DFT results

Q: What does r2SCAN+U+rVV10 give for MnTiBr5 [Cm] (remark: the magnetic order is undecided)?
A: The largest site-resolved magnetic moment is 4.48 μB, the volume magnetization μ0M is 0.36 T and the E(lowest non-FM order) − E(FM) is 0.4 meV per magnetic atom.

Q: What does r2SCAN+rVV10 give for CsFeWCl7 [P42/mmc]?
A: The largest site-resolved magnetic moment is 3.48 μB, the volume magnetization μ0M is 0.00 T and the E(lowest non-FM order) − E(FM) is -84 meV per magnetic atom.

Q: What does DFT-r2SCAN give for Nb2Co2In [P4/mbm]?
A: The largest site-resolved magnetic moment is 1.14 μB, the volume magnetization μ0M is 0.00 T, the absolute value of the spin polarization at EF is 0.0 % and the E(lowest non-FM order) − E(FM) is -65 meV per magnetic atom.

Q: What does r2SCAN+U give for Li2Er2Cr4O15 [P1] (remark: 4f moments left out; the magnetic order is undecided)?
A: The largest site-resolved magnetic moment is 0.79 μB, the volume magnetization μ0M is 0.07 T and the E(lowest non-FM order) − E(FM) is 0.0 meV per magnetic atom.

Q: What does DFT-PBE give for antifluorite K2IrCl6?
A: The largest site-resolved magnetic moment is 0.52 μB, the volume magnetization μ0M is 0.05 T, the absolute value of the spin polarization at EF is 98 % and the E(lowest non-FM order) − E(FM) is 19 meV per magnetic atom.
Measurements on it find an ordered moment of 0.8 μB (for Ir).

Task: estimate the DFT-r2SCAN result for CaMnO3 [R-3].
Answer: largest site-resolved magnetic moment 2.51 μB, volume magnetization μ0M 0.00 T and E(lowest non-FM order) − E(FM) -39.4 meV per magnetic atom
In the lab, CaMnO3 (perovskite, Pnma) shows an ordered moment of 2.7 μB (for Mn, 97% of Mn as Mn4+).

Task: estimate the DFT-r2SCAN result for Hg2PuF8 [C2] (remark: the magnetic order is undecided).
Answer: largest site-resolved magnetic moment 3.50 μB, volume magnetization μ0M 0.28 T and E(lowest non-FM order) − E(FM) 0.0 meV per magnetic atom

Q: What does r2SCAN+rVV10 give for CNTSe (Cu2NiSnSe4) [C2]?
A: The largest site-resolved magnetic moment is 1.16 μB, the volume magnetization μ0M is 0.00 T, the absolute value of the spin polarization at EF is 0.0 % and the E(lowest non-FM order) − E(FM) is -51 meV per magnetic atom.

Task: estimate the r2SCAN+rVV10 result for Mn3C4Sb [C2/m].
Answer: largest site-resolved magnetic moment 3.66 μB, volume magnetization μ0M 0.30 T, absolute value of the spin polarization at EF 93 % and E(lowest non-FM order) − E(FM) -160 meV per magnetic atom

Task: estimate the DFT-r2SCAN result for SnNb3S6 [R-3m].
Answer: largest site-resolved magnetic moment 0.07 μB, volume magnetization μ0M 0.01 T and absolute value of the spin polarization at EF 0.0 %

Q: What does DFT-PBE give for Cr2PSe3Br3 [Cc]?
A: The largest site-resolved magnetic moment is 2.84 μB, the volume magnetization μ0M is 0.30 T and the E(lowest non-FM order) − E(FM) is 20 meV per magnetic atom.

Task: estimate the r2SCAN+U result for Sr2CrTcO6 [C2/m].
Answer: largest site-resolved magnetic moment 2.27 μB, volume magnetization μ0M 0.10 T, absolute value of the spin polarization at EF 100 % and E(lowest non-FM order) − E(FM) -210 meV per magnetic atom